rVV10 gives CBrN (space group P4/nmm) (at 0.5 GPa) (remark: without LO-TO splitting) a highest Γ-point phonon frequency of 2190 cm-1. Measurements on CBrN (Pmmn) at ambient pressure find a highest zone-centre phonon of 2190 cm⁻¹ (polycrystal, 78 K, Raman). hybrid DFT (HSE06) gives TaNi7 (space group P-6m2) (remark: without LO-TO splitting) a highest Γ-point phonon frequency of 291 cm-1. DFT (PBEsol) predicts that Pd<sub>6</sub>Si (space group P4/mmm) (remark: without LO-TO splitting) has a highest Γ-point phonon frequency of 367 cm-1. SevenNet-0 (machine-learned potential) predicts that Pb₆Mg₂TeSSe₆ (space group I4mm, tetragonal) (remark: without LO-TO splitting) has a highest Γ-point phonon frequency of 244 cm-1. rVV10 predicts that C<sub>28</sub>H<sub>12</sub>F<sub>4</sub>N<sub>4</sub>O<sub>2</sub>S<sub>2</sub> (space group P-1) (P = 1 GPa) (remark: without LO-TO splitting) has a highest Γ-point phonon frequency of 3138 cm-1. PET-OMat-S (machine-learned potential) predicts that Zr3Co4Ge4 (space group Immm) (remark: without LO-TO splitting) has a highest Γ-point phonon frequency of 294 cm-1. MACE-MPA-0 (machine-learned potential) gives WPd<sub>8</sub> (space group I4/mmm) (remark: without LO-TO splitting) a highest Γ-point phonon frequency of 199 cm-1. PET-OMat-S (machine-learned potential) predicts that Pt<sub>5</sub>Ru<sub>2</sub>Al<sub>7</sub> (space group Cmmm) (remark: without LO-TO splitting) has a highest Γ-point phonon frequency of 320 cm-1. DFT (PBEsol) gives ordered Zn<sub>0.5</sub>Cd<sub>0.5</sub>S<sub>2</sub> (space group P2<sub>1</sub>/c) (remark: without LO-TO splitting) a highest Γ-point phonon frequency of 486 cm-1. DFT (r2SCAN) gives L12 TiAl3 (space group Pm-3m) (-3% uniaxial strain along [110]) (remark: without LO-TO splitting) a highest Γ-point phonon frequency of 388 cm-1. PET-OMat-S (machine-learned potential) predicts that VSn<sub>2</sub>O<sub>6</sub> (space group P4<sub>2</sub>/mnm) (remark: not the ground state; without LO-TO splitting) has a highest Γ-point phonon frequency of 723 cm-1. PET-OMat-S+D3(BJ) (machine-learned potential) gives Rb<sub>5</sub>AgAs<sub>2</sub> (space group R-3m) (remark: without LO-TO splitting) a highest Γ-point phonon frequency of 200 cm-1.